DFT results

With HSE06+BSE, we obtain for Sr2GeO4 in Fddd, No. 70 a refractive index at λ = 589 nm from the Bethe–Salpeter equation of 1.863.

Calculations on CN in Pnnm with HSE06+BSE yield a refractive index at λ = 589 nm from the Bethe–Salpeter equation of 2.292. As measured, CN (Pbca) has a refractive index of 1.462 (film, at 670 nm, 100 K, two-laser interferometry).

Calculations on Mg3Al2SiO8 in Cm, No. 8 (ε_biax = +0.5% in the (010) plane) with HSE06+BSE yield a refractive index at λ = 589 nm from the Bethe–Salpeter equation of 1.787.

Calculations on BaSrZr2O6 in R3m, No. 160 (at a pressure of 15 GPa) with HSE06+BSE yield a refractive index at λ = 589 nm from the Bethe–Salpeter equation of 2.199.

With HSE06+BSE, we obtain for rhombohedral LaGaO3 in R-3c (+3.6% shear strain between [0001] and [1-100]) a refractive index at λ = 589 nm from the Bethe–Salpeter equation of 2.180.

Calculations on MgAl2O4 in Cmcm (+2.4% biaxial strain in the (001) plane) with HSE06+BSE yield a refractive index at λ = 589 nm from the Bethe–Salpeter equation of 1.820. Measurements on unstrained MgAl2O4 (spinel, Fd-3m) find a refractive index of 1.718 (at 589 nm).

With HSE06+BSE, we obtain for Pb2ScBiO6 in Fm-3m a refractive index at λ = 589 nm from the Bethe–Salpeter equation of 2.600.

Calculations on BaAl2O4 in P6322, No. 182 (+2.4% axial strain along [0001] at fixed cross-section) with HSE06+BSE yield a refractive index at λ = 589 nm from the Bethe–Salpeter equation of 1.790. In the lab, unstrained BaAl2O4 (P63) shows a refractive index of 1.683 (at 589 nm).

With HSE06+BSE, we obtain for Cs3YF6 in Fm-3m, No. 225 a refractive index at λ = 589 nm from the Bethe–Salpeter equation of 1.563.

Calculations on orthorhombic BeSiN2 (ε_biax = -0.75% in the (001) plane) with HSE06+BSE yield a refractive index at λ = 589 nm from the Bethe–Salpeter equation of 2.144.

With HSE06+BSE, we obtain for Yb2O2S in P-3m1 (at 3 GPa) a refractive index at λ = 589 nm from the Bethe–Salpeter equation of 2.253.

Calculations on titanite-type CaGe2O5 in C2/c, No. 15 with HSE06+BSE yield a refractive index at λ = 589 nm from the Bethe–Salpeter equation of 1.895.

Calculations on davemaoite (CaSiO3) in Pm-3m, No. 221 (-4.5% [001] uniaxial strain) with HSE06+BSE yield a refractive index at λ = 589 nm from the Bethe–Salpeter equation of 1.943. In experiments on unstrained CaSiO3 (amorphous), the refractive index is 1.628 (at 589 nm).

With HSE06+BSE, we obtain for MgAlInGeO6 in R3, No. 146 a refractive index at λ = 589 nm from the Bethe–Salpeter equation of 1.936.

With HSE06+BSE, we obtain for CdSiN2 in I-42d, No. 122 (ε_biax = +2.4% in the (001) plane) a refractive index at λ = 589 nm from the Bethe–Salpeter equation of 2.415.

Calculations on LaLuS3 in Pnma, No. 62 with HSE06+BSE yield a refractive index at λ = 589 nm from the Bethe–Salpeter equation of 2.728.

Calculations on orthorhombic-I ZrO2 (under +4.5% shear between [010] and [001]) with G0W0+BSE yield a refractive index at λ = 589 nm from the Bethe–Salpeter equation of 2.329. As measured, unstrained ZrO2 (phase not stated) has a refractive index of 2.19 (average index).

Calculations on Pb2Zr3O8 in C2/m, No. 12 (ε_biax = +1.5% in the (010) plane, all other strains zero) with HSE06+BSE yield a refractive index at λ = 589 nm from the Bethe–Salpeter equation of 2.285.

With HSE06+BSE, we obtain for Pb2GeO4 in I4/mmm, No. 139 (at a pressure of 16 GPa) a refractive index at λ = 589 nm from the Bethe–Salpeter equation of 2.799.

Calculations on MgSe in R-3m with HSE06+BSE yield a refractive index at λ = 589 nm from the Bethe–Salpeter equation of 2.274. As measured, MgSe (rock salt, Fm-3m) has a refractive index of 2.44 (at 589 nm).

Calculations on SiGe3N4O2 in P1, No. 1 (ε_biax = +3% in the (001) plane) with G0W0+BSE yield a refractive index at λ = 589 nm from the Bethe–Salpeter equation of 1.915.

With HSE06+BSE, we obtain for LiSnNO in Pmmn, No. 59 (in the LiTiNO lattice) a refractive index at λ = 589 nm from the Bethe–Salpeter equation of 2.239.

Calculations on MgSc2SnO6 in R3, No. 146 with G0W0+BSE yield a refractive index at λ = 589 nm from the Bethe–Salpeter equation of 2.068.

Calculations on GeO2 in C2/m, No. 12 with G0W0+BSE yield a refractive index at λ = 589 nm from the Bethe–Salpeter equation of 1.911. Experimentally, GeO2 (quartz, P3121) has a refractive index of 1.735.